Mo2S2SeTe [P3m1] by vdW-DF => volume per atom 22.9 Å^3/atom
Li2SbNbO6 [R3] by PBE => volume per atom 10.7 Å^3/atom
hexagonal ZnSe by PET-OMAD-S (machine-learned potential) => volume per atom 22.4 Å^3/atom [expt.: volume = 22.39 Å³/atom (diffraction)]
ZrNbTa2Si4 [Pmmm], at a pressure of 9 GPa by PBEsol => volume per atom 15.1 Å^3/atom
zincblende HgSe [F-43m] by MS2 => volume per atom 29.3 Å^3/atom [expt.: volume = 28.15 Å³/atom (diffraction)]
NaAgHgO2 [I4mm], at a pressure of 2.5 GPa by PBEsol => volume per atom 14.7 Å^3/atom
PtNiSi2 [Pmn21], +1.5% uniaxial strain along [010] by PBE => volume per atom 13.9 Å^3/atom
TaSnPt2Te8 [P2/m], ε_biax = +1.5% in the (001) plane by rev-vdW-DF2 => volume per atom 28.2 Å^3/atom
chalcopyrite CuGaSe2 [I-42d], +2.4% biaxial strain in the (001) plane by PBEsol => volume per atom 22.1 Å^3/atom [expt.: unstrained CuGaSe2 (I-42d): volume = 21.76 Å³/atom (293 K, diffraction)]
face-centered cubic Pd by LDA => volume per atom 14.2 Å^3/atom [expt.: volume = 14.75 Å³/atom (diffraction)]
Ga3AlPAs3 [Cm] by SevenNet-l3i5+D3(BJ) (machine-learned potential) => volume per atom 22.1 Å^3/atom
Fe4Co3 [R-3m] by MACE-MPA-0 (machine-learned potential) => volume per atom 11.7 Å^3/atom